{"compound": "Ir2CoAl4", "space_group": "P4/mmm", "method": "MACE-MPA-0 (machine-learned potential)", "remark": "without LO-TO splitting", "top zone-centre optical mode [1/cm]": 364}
{"compound": "NpCuNO", "space_group": "P4/nmm", "method": "MACE-MPA-0 (machine-learned potential)", "remark": "without LO-TO splitting", "top zone-centre optical mode [1/cm]": 527}
{"compound": "La2Li3AlSn4", "space_group": "P-4m2", "method": "PET-OMAD-S (machine-learned potential)", "remark": "without LO-TO splitting", "top zone-centre optical mode [1/cm]": 475}
{"compound": "Sc4ZrN5", "space_group": "I4/m", "method": "PET-OMAD-S (machine-learned potential)", "remark": "without LO-TO splitting", "top zone-centre optical mode [1/cm]": 584}
{"compound": "Sc6S2OSe6", "space_group": "Imm2", "method": "SevenNet-0 (machine-learned potential)", "remark": "without LO-TO splitting", "top zone-centre optical mode [1/cm]": 718}
{"compound": "Mo2CrNbN4", "space_group": "P-3m1", "method": "HSE12s", "remark": "without LO-TO splitting", "top zone-centre optical mode [1/cm]": 725}
{"compound": "MnRhAgSn", "space_group": "F-43m", "method": "GGA-PBEsol", "remark": "without LO-TO splitting", "top zone-centre optical mode [1/cm]": 184}
{"compound": "Ni7Ga", "space_group": "I4/mmm", "method": "GGA-PBEsol", "remark": "without LO-TO splitting", "top zone-centre optical mode [1/cm]": 300}
{"compound": "Co6RhNi", "space_group": "Pmm2", "method": "MACE-MPA-0 (machine-learned potential)", "remark": "without LO-TO splitting", "top zone-centre optical mode [1/cm]": 281}
{"compound": "MnPd5", "space_group": "Amm2", "method": "PET-OMat-S (machine-learned potential)", "remark": "without LO-TO splitting", "top zone-centre optical mode [1/cm]": 211}
{"compound": "YP", "space_group": "Fm-3m", "method": "GGA-PBEsol", "remark": "without LO-TO splitting", "top zone-centre optical mode [1/cm]": 256}
{"compound": "ScAgLiAl", "space_group": "F-43m", "method": "MACE-MPA-0 (machine-learned potential)", "remark": "without LO-TO splitting", "top zone-centre optical mode [1/cm]": 360}
{"compound": "Cu2NiSn", "space_group": "P4/mmm", "system": "-4.5% uniaxial strain along [110], other dimensions held", "method": "CHGNet 0.3.0 (machine-learned potential)", "remark": "without LO-TO splitting", "top zone-centre optical mode [1/cm]": 243}
{"compound": "GdY3Ti4O12", "space_group": "Pm", "method": "SevenNet-0 (machine-learned potential)", "remark": "not the ground state; without LO-TO splitting", "top zone-centre optical mode [1/cm]": 528}
{"compound": "In6C3N2", "space_group": "R-3m", "method": "MACE-MPA-0 (machine-learned potential)", "remark": "without LO-TO splitting", "top zone-centre optical mode [1/cm]": 501}
{"compound": "CClN", "space_group": "Pmmn", "system": "at 1.5 GPa", "method": "LDA", "remark": "without LO-TO splitting", "top zone-centre optical mode [1/cm]": 2248, "expt.": "CClN (Pmmn) at ambient pressure: highest zone-centre phonon = 2210 cm⁻¹ (polycrystal, 78 K, Raman)"}
{"compound": "Cs2PbF6", "space_group": "Fm-3m", "method": "r²SCAN", "remark": "without LO-TO splitting", "top zone-centre optical mode [1/cm]": 505}
{"compound": "InNiSb", "space_group": "F-43m", "method": "SevenNet-0 (machine-learned potential)", "remark": "without LO-TO splitting", "top zone-centre optical mode [1/cm]": 132}
{"compound": "TaNbCo2Al4", "space_group": "P-4m2", "method": "GGA-PBEsol", "remark": "without LO-TO splitting", "top zone-centre optical mode [1/cm]": 385}
{"compound": "GeSeS", "space_group": "P2/m", "method": "MACE-MPA-0 (machine-learned potential)", "remark": "without LO-TO splitting", "top zone-centre optical mode [1/cm]": 374}
{"compound": "MoPtGa", "space_group": "Cmmm", "method": "SevenNet-l3i5 (machine-learned potential)", "remark": "without LO-TO splitting", "top zone-centre optical mode [1/cm]": 203}
{"compound": "Au2BiSe", "space_group": "R-3m", "method": "PET-OMAD-S (machine-learned potential)", "remark": "without LO-TO splitting", "top zone-centre optical mode [1/cm]": 117}
{"compound": "CrHfTaC3", "space_group": "Imm2", "method": "SevenNet-0 (machine-learned potential)", "remark": "without LO-TO splitting", "top zone-centre optical mode [1/cm]": 627}
{"compound": "YScGe2O7", "space_group": "C2", "method": "MACE-MPA-0+D3(BJ) (machine-learned potential)", "remark": "without LO-TO splitting", "top zone-centre optical mode [1/cm]": 836}
{"compound": "ZrMnPd6", "space_group": "P4/mmm", "method": "GGA-PBEsol", "remark": "without LO-TO splitting", "top zone-centre optical mode [1/cm]": 211}
{"compound": "Sc3Ni2Zn", "space_group": "P4/mmm", "method": "PET-OMat-S (machine-learned potential)", "remark": "without LO-TO splitting", "top zone-centre optical mode [1/cm]": 255}
{"compound": "SnNi5", "space_group": "P-62m", "method": "GGA-PBEsol", "remark": "without LO-TO splitting", "top zone-centre optical mode [1/cm]": 282}
{"compound": "Sc3VC2P2", "space_group": "P-3m1", "method": "GGA-PBEsol", "remark": "without LO-TO splitting", "top zone-centre optical mode [1/cm]": 577}
{"compound": "RhCo3Ni2Pt6", "space_group": "I4/mmm", "method": "MACE-MPA-0 (machine-learned potential)", "remark": "without LO-TO splitting", "top zone-centre optical mode [1/cm]": 222}
{"compound": "LaAg3AuSi2", "space_group": "Amm2", "method": "SevenNet-l3i5 (machine-learned potential)", "remark": "without LO-TO splitting", "top zone-centre optical mode [1/cm]": 365}
{"compound": "Li3BiSe4", "space_group": "I-42m", "method": "PET-OMat-S (machine-learned potential)", "remark": "without LO-TO splitting", "top zone-centre optical mode [1/cm]": 336}
{"compound": "TiPtSi", "space_group": "P-62m", "method": "PET-OMat-S (machine-learned potential)", "remark": "without LO-TO splitting", "top zone-centre optical mode [1/cm]": 398}